Compound & Symmetry & Case & lab value & Functional & V/N [A^3/atom] \\
\hline
InAlAsSb & Pmm2 & -0.75% biaxial strain in the (100) plane & - & SevenNet-0+D3(BJ) (machine-learned potential) & 28.4 \\
Zr2HfSiO8 & Cmm2 & - & - & MACE-MPA-0 (machine-learned potential) & 11.7 \\
Sn2Si2Ge3C & Fmm2 & - & - & PBE & 21.8 \\
In5GaN6 (indium gallium nitride) & P31m & +2% uniaxial strain parallel to [1-100] & - & PET-OMAD-S (machine-learned potential) & 14.9 \\
orthorhombic Mo2C & - & P = 5 GPa & - & CHGNet 0.3.0 (machine-learned potential) & 12.4 \\
Mg6ZnO7 & R-3m & -0.75% biaxial strain in the (10-10) plane & - & PBEsol & 9.3 \\
BaPbZr2O6 (barium lead zirconium oxide) & P4/mmm & - & - & LDA+U & 14.2 \\
Ta2W3N5 (tantalum tungsten nitride) & P-6m2 & - & - & PET-OMat-S (machine-learned potential) & 10.6 \\
Ge3SSeTe & P3m1 & -2.25% (11-20) biaxial strain & - & LDA & 21.3 \\
HfTaN2 & P-6m2 & - & - & PBEsol & 10.9 \\
SnSi2 (tin silicide) & P3m1 & - & - & MACE-MPA-0 (machine-learned potential) & 25.1 \\
SnGeSi & Imma & - & - & PBEsol & 25.4 \\
WMoSSe3 & P3m1 & -1.5% (0001) biaxial strain & - & PBE+D3(BJ) & 18.7 \\
Li4Mg2SiSn & Cmm2 & -1% uniaxial strain parallel to [001] & - & MACE-MPA-0 (machine-learned potential) & 17.6 \\
Fe-Pt-Ni compound FePtNi2 & P-6m2 & - & - & PBE & 12.6 \\
Zn2SSe & P-4m2 & - & - & r²SCAN & 21.1 \\
CaCu5-type LaCo5 & P6/mmm & - & volume 14.96 Å³/atom (diffraction) & PBE & 14.5 \\
InGaP2 & P3m1 & - & - & GFN1-xTB (tight binding) & 24.1 \\
ZrPtS2Se2 & P-3m1 & - & - & rev-vdW-DF2 & 22.2 \\
Au-Cu-Sn compound AuCuSn8 & C222 & - & - & PBE & 25.5 \\
La-Mn-Zn compound LaMnZn2 & P4/mmm & - & - & SevenNet-l3i5 (machine-learned potential) & 19.2 \\
V3Se4 & C2/m & - & volume 18.24 Å³/atom (diffraction) & PET-OMat-S (machine-learned potential) & 18.0 \\
TlInAsBr & Fmmm & -1% (100) biaxial strain & - & PET-OMat-S (machine-learned potential) & 30.4 \\
CaRuO3 & I4/mcm & - & CaRuO3 (Pnma): volume 11.29 Å³/atom (diffraction) & MACE-MPA-0 (machine-learned potential) & 11.8 \\